Simulation summary

r²SCAN+rVV10 predicts that Rb<sub>3</sub>U<sub>2</sub>NpTe<sub>6</sub> (C2/m) has an atomic volume of 39.0 Å³/atom.

DFT-r2SCAN predicts that Ca<sub>2</sub>AgSn<sub>5</sub> (I-42m) has an atomic volume of 26.1 Å³/atom.

DFT-r2SCAN predicts that Y8PtGa2 (C2/m) has an atomic volume of 27.1 Å³/atom.

Measurements on Zr (Im-3m) find a volume of 23.72 Å³/atom (diffraction). DFT-r2SCAN predicts that zirconium (Zr) (Fm-3m) has an atomic volume of 23.3 Å³/atom.

r²SCAN+rVV10 predicts that Rb<sub>3</sub>Ce<sub>2</sub>BiSe<sub>6</sub> (C2/m) has an atomic volume of 32.5 Å³/atom.

r²SCAN+rVV10 gives Na<sub>5</sub>AcBr<sub>8</sub> (I-4) an atomic volume of 27.7 Å³/atom.

DFT-r2SCAN gives Ca<sub>2</sub>HgF<sub>6</sub> (Immm) an atomic volume of 13.7 Å³/atom.

DFT-r2SCAN gives LaMg<sub>2</sub>SnSi (I4mm) an atomic volume of 24.1 Å³/atom.

r²SCAN+rVV10 gives CeHoH<sub>2</sub>I<sub>4</sub> (P-6m2) an atomic volume of 27.5 Å³/atom.

r²SCAN+U+rVV10 predicts that RbAgCo<sub>2</sub>Cl<sub>6</sub> (C2/c) has an atomic volume of 25.8 Å³/atom.

DFT-r2SCAN predicts that Ca<sub>2</sub>PdPtGe<sub>4</sub> (Amm2) has an atomic volume of 19.3 Å³/atom.

DFT-r2SCAN gives La<sub>2</sub>Au<sub>4</sub>Zn<sub>3</sub>In (P-4m2) an atomic volume of 21.6 Å³/atom.

Experiment gives C20H19NO4S (P1) a volume of 9.92 Å³/atom (153 K, diffraction). r²SCAN+rVV10 gives C<sub>20</sub>H<sub>19</sub>NO<sub>4</sub>S (P1) an atomic volume of 9.5 Å³/atom.

DFT-r2SCAN gives TiPd<sub>9</sub>Zn<sub>2</sub> (P4/mmm) an atomic volume of 14.6 Å³/atom.

DFT-r2SCAN predicts that Ni<sub>6</sub>As (P4/mmm) has an atomic volume of 11.7 Å³/atom.

r²SCAN+rVV10 gives KRuP (P4/nmm) an atomic volume of 27.1 Å³/atom.

r²SCAN+rVV10 gives Ag3TcBr6Cl2 (C2/m) an atomic volume of 26.2 Å³/atom.

DFT-r2SCAN gives Pd<sub>5</sub>Ga (C2/m) an atomic volume of 14.8 Å³/atom.

DFT-r2SCAN gives ThZrGe2O8 (I-4m2) an atomic volume of 13.1 Å³/atom.

r²SCAN+rVV10 gives ZrTeS (P6<sub>3</sub>mc) an atomic volume of 27.2 Å³/atom.

DFT-r2SCAN predicts that Sr2IrIn2 (C2/m) has an atomic volume of 28.9 Å³/atom.

r²SCAN+rVV10 gives cubic Fr2ThI6 (#225) an atomic volume of 47.9 Å³/atom.

DFT-r2SCAN predicts that RbAc<sub>2</sub>NpO<sub>6</sub>(O<sub>2</sub>) (P2/m) has an atomic volume of 17.0 Å³/atom.

DFT-r2SCAN gives SrCrThN<sub>4</sub> (P2<sub>1</sub>/m) an atomic volume of 15.8 Å³/atom.